{"compound": "NiCoRh₈", "space_group": "P2/m", "method": "DFT-HSE06", "computed bandgap [eV]": 0.0}
{"compound": "Ti3Ir2NiGa2Al", "space_group": "Amm2", "method": "SOGGA11", "DOS within ~0.2 eV of EF [states/eV per atom]": 0.281}
{"compound": "BiYLaTe", "space_group": "Cm", "method": "rVV10", "DOS within ~0.4 eV of EF [states/eV per atom]": 0.520}
{"compound": "ZnCu₂GeS₂Se₂", "space_group": "Fmm2", "method": "DFT-r2SCAN", "remark": "without LO-TO splitting", "highest Γ-point phonon frequency [cm⁻¹]": 336}
{"compound": "Co2AgAl", "space_group": "P3m1", "method": "DFT-PBEsol", "C12 [GPa]": 139.9, "C13 [GPa]": 94.42, "C33 [GPa]": 266.4, "C44 [GPa]": 57.92, "highest spin magnetic moment among all atomic sites [μB]": 1.831, "Voigt-Reuss-Hill Poisson ratio ν_VRH": 0.335}
{"compound": "Cr₅W₃", "space_group": "P4/mmm", "system": "cell parameters taken from V₃Cr₅", "method": "DFT (LDA)", "DOS within ~0.2 eV of EF [states/eV per atom]": 0.608}
{"compound": "cubic Al₃Ti", "method": "PET-OMAD-S (machine-learned potential)", "Debye temperature derived from elastic moduli [K]": 546.7, "expt.": "Al3Ti (I4/mmm): Debye temperature = 681 K (single crystal, 295 K, from elastic constants, ultrasonic velocities)"}
{"compound": "ordered GaSi₀.₇₅Ge₀.₂₅Te", "space_group": "Cm", "method": "PET-OMAD-S (machine-learned potential)", "remark": "doubtful: it includes the strain energy of another functional's geometry", "mixing enthalpy with respect to R-3m GaGeTe and R-3m GaSiTe [meV/atom]": 0.405}
{"compound": "PtHf₂Si₂", "space_group": "Immm", "method": "DFT-PBEsol", "DOS within ~0.2 eV of EF [states/eV per atom]": 0.495, "Voigt–Reuss–Hill shear modulus [GPa]": 103.8, "isotropic Young's modulus in the Voigt–Reuss–Hill (VRH) scheme [GPa]": 262.6, "Voigt-Reuss-Hill Poisson ratio ν_VRH": 0.264, "polycrystalline longitudinal sound velocity [km/s]": 5.103, "shear sound speed (polycrystalline) [km/s]": 2.888}
{"compound": "orthorhombic Bi₂SiO₅", "space_group": "Cmc2₁", "method": "r2SCAN+D3(BJ)-ATM+SOC", "computed bandgap [eV]": 3.0}
{"compound": "ordered In₀.₅Ga₀.₅P₀.₂₅Sb₀.₇₅", "space_group": "P3m1", "method": "DFT-r2SCAN", "minimum optical phonon frequency ω_min at the Γ point (imaginary modes negative) [cm⁻¹]": 28.99}
{"compound": "SnSi₆C", "space_group": "P3m1", "system": "at 10 GPa", "method": "DFT-HSE06", "average volume per atom [Å³/atom]": 17}